Volume: calculated and measured

### CuC2NH2Br (P-1)
| source | value | notes |
|---|---|---|
| rVV10 | 13.62 Å³/atom | calculated |
| PET-MAD-S 1.6+D3(BJ) (machine-learned potential) | 13.35 Å³/atom | calculated |
| r2SCAN+D3(BJ) | 13.28 Å³/atom | calculated |
| HSE06+D3(BJ) | 13.35 Å³/atom | calculated |
| r2SCAN+D4 | 13.4 Å³/atom | calculated |
| lab | 13.89 Å³/atom | 120 K, diffraction |

### C20H12FeN8Pt (P-1)
| source | value | notes |
|---|---|---|
| r2SCAN+rVV10 | 10.8 Å³/atom | calculated |
| lab | 11.27 Å³/atom | 200 K, diffraction |

### Cu3(SeO3)2Cl2 (P-1)
| source | value | notes |
|---|---|---|
| r2SCAN | 15.75 Å³/atom | calculated |
| r2SCAN+U | 15.7 Å³/atom | calculated |
| lab | 15.50 Å³/atom | diffraction |

### TiZn2 (P63/mmc)
| source | value | notes |
|---|---|---|
| PBE | 15.18 Å³/atom | calculated |
| SevenNet-0 (machine-learned potential) | 15.22 Å³/atom | calculated |
| r2SCAN | 14.82 Å³/atom | calculated |
| SevenNet-l3i5 (machine-learned potential) | 15.22 Å³/atom | calculated |
| PET-OMat-S (machine-learned potential) | 15.2 Å³/atom | calculated |
| lab | 15.19 Å³/atom | diffraction |

### 3c-Fe7Se8
| source | value | notes |
|---|---|---|
| r2SCAN | 18.37 Å³/atom | calculated |
| lab | 17.27 Å³/atom | diffraction |

### Na5NpO6 (C2/m)
| source | value | notes |
|---|---|---|
| PBE | 13.46 Å³/atom | calculated |
| PBEsol+D3(BJ)+SOC | 12.24 Å³/atom | calculated |
| the RPA on the volume (on PBEsol's orbitals) | 12.9 Å³/atom | calculated |
| PBEsol | 12.92 Å³/atom | calculated |
| r2SCAN | 12.83 Å³/atom | calculated |
| lab | 13.07 Å³/atom | 298 K, diffraction |

### K3Hg11 (Immm)
| source | value | notes |
|---|---|---|
| r2SCAN | 29.46 Å³/atom | calculated |
| lab | 27.21 Å³/atom | diffraction |

### C2H5FeN2O3S (C2/c)
| source | value | notes |
|---|---|---|
| r2SCAN+rVV10 | 10.59 Å³/atom | calculated |
| lab | 11.28 Å³/atom | 150 K, diffraction |

### Tl2HgSnTe4 (I-42m)
| source | value | notes |
|---|---|---|
| PBE | 34.5 Å³/atom | calculated |
| PBEsol | 31.11 Å³/atom | calculated |
| r2SCAN | 33.91 Å³/atom | calculated |
| HSE06 | 33.89 Å³/atom | calculated |
| LDA | 29.64 Å³/atom | calculated |
| lab | 31.54 Å³/atom | 175 K, diffraction |

### C10H8Cl2O3 (Cc)
| source | value | notes |
|---|---|---|
| r2SCAN+rVV10 | 10.58 Å³/atom | calculated |
| lab | 11.42 Å³/atom | 294 K, diffraction |

### (H3O)(HF)F (P21/c)
| source | value | notes |
|---|---|---|
| r2SCAN+rVV10 | 7.57 Å³/atom | calculated |
| lab | 8.41 Å³/atom | diffraction |

### (C12H14N2)Br2 (P-1)
| source | value | notes |
|---|---|---|
| r2SCAN+rVV10 | 10.47 Å³/atom | calculated |
| lab | 11.08 Å³/atom | 298 K, diffraction |

### SrAl4O7 (C2/c)
| source | value | notes |
|---|---|---|
| r2SCAN0 | 12.89 Å³/atom | calculated |
| HSE06 | 13.1 Å³/atom | calculated |
| PBEsol | 13.09 Å³/atom | calculated |
| rigid-ion Morse (force field) | 12.53 Å³/atom | calculated |
| r2SCAN | 13.09 Å³/atom | calculated |
| lab | 13.03 Å³/atom | diffraction |

### C5H8O5 (C2)
| source | value | notes |
|---|---|---|
| r2SCAN+rVV10 | 8.66 Å³/atom | calculated |
| lab | 9.06 Å³/atom | 173 K, diffraction |

### Sr2FeWO6 (P21/c)
| source | value | notes |
|---|---|---|
| PBE+U | 13.25 Å³/atom | calculated |
| r2SCAN | 12.37 Å³/atom | calculated |
| PBE | 12.71 Å³/atom | calculated |
| r2SCAN+U | 12.69 Å³/atom | calculated |
| HSE06 | 12.6 Å³/atom | calculated |
| lab | 12.57 Å³/atom | diffraction |

### C5H5Cl3GaN (P21/c)
| source | value | notes |
|---|---|---|
| r2SCAN+D3(BJ) | 14.62 Å³/atom | calculated |
| rVV10 | 14.52 Å³/atom | calculated |
| HSE06+D3(BJ) | 14.69 Å³/atom | calculated |
| PET-MAD-S 1.6+D3(BJ) (machine-learned potential) | 14.71 Å³/atom | calculated |
| LDA | 13 Å³/atom | calculated |
| lab | 14.96 Å³/atom | 123 K, diffraction |